First-principles data

compound & space group & case & functional & result & experiment \\
\hline
InN & - & -0.75% biaxial strain parallel to (0001) & PBE+D3(BJ) & volume 16.0 Å³ per atom & unstrained InN (P63mc): volume 15.39 Å³/atom (diffraction) \\
TiRuO3 & R3c & - & DFT-PBE & calculated direct band gap 0.460 eV & - \\
Ta$_{2}$Nb$_{2}$V$_{3}$N$_{7}$ & C2/m, monoclinic & -1.2% biaxial strain parallel to (001) & DFT (r2SCAN) & first-shell N bond distance (max.) 2.262 angstrom; strain component in the direction normal to (001) 1.265 % & - \\
Zn4S3Te & P3m1 & - & hybrid DFT (HSE06) & calculated direct band gap 0.992 eV & - \\
ScY$_{2}$AlO$_{6}$ & R3, rhombohedral & - & DFT-PBEsol & calculated direct band gap 4.509 eV & - \\
ScGaP$_{2}$O$_{8}$ & P$\bar{4}$, tetragonal & +1% biaxial strain parallel to (001) & HSEsol & calculated band gap E$_{g}$ 6.80 eV & - \\
Cu & Fm-3m & - & DFT-PBE & electronic DOS in a window of about ±0.2 eV centered on the Fermi energy 0.295 states/eV per atom; mean magnitude of the group velocity on the Fermi surface 11.18 10⁵ m/s & - \\
InGaAlAs$_{3}$ & P1, triclinic & - & PET-OMAD-S (machine-learned potential) & incompressibility 61 GPa & - \\
AgAlSSe & R3m, rhombohedral & +3% biaxial strain parallel to (0001) & DFT-PBE & lattice parameter a 4.208 angstrom; c lattice constant 19.56 angstrom; ρ 4.082 g cm⁻³; average nearest-neighbour interatomic distance 2.361 angstrom; shortest center-to-vertex distance in the S coordination polyhedron 2.174 angstrom; first-shell S bond distance (max.) 2.174 angstrom & - \\
Mg2GeSiN4 & Pc & -1.5% uniaxial strain along [001] & DFT-PBE & lattice parameter a 5.131 angstrom; lattice constant b 6.628 angstrom; c lattice constant 5.339 angstrom; ρ 3.756 g cm⁻³; average nearest-neighbour interatomic distance 1.867 angstrom; shortest center-to-vertex distance in the Ge coordination polyhedron 1.855 angstrom & - \\
fcc Ti & - & - & GFN1-xTB (tight binding) & isotropic shear modulus μ (Hill approximation) 61.59 GPa; polycrystalline Young's modulus (Hill) 162.9 GPa; elastic modulus C$_{11}$ 222.6 GPa; elastic modulus C$_{12}$ 118.5 GPa; elastic modulus C$_{44}$ 68.90 GPa; Poisson's ratio ν$_{H}$ in the Hill approximation 0.323 & Ti (P63/mmc): shear modulus 43.8 GPa (293 K), Young's modulus 107 GPa (>99% pure), Poisson's ratio 0.34 (>99% purity) \\
TiTaRuCo & P4mm, tetragonal & - & DFT (r2SCAN) & net spin moment 0.45 μB/atom & - \\